Simulation summary

| compound | space group | experimental value | method | lattice constant a [angstrom] | b lattice parameter [angstrom] | lattice parameter c [angstrom] |
|---|---|---|---|---|---|---|
| PbFeO(BO₃) | #62 | a = 6.984, b = 5.974, c = 8.345 Å (diffraction, on the paper's own axes) | vdW-DF3-opt2 | 6.564 | 5.922 | 8.775 |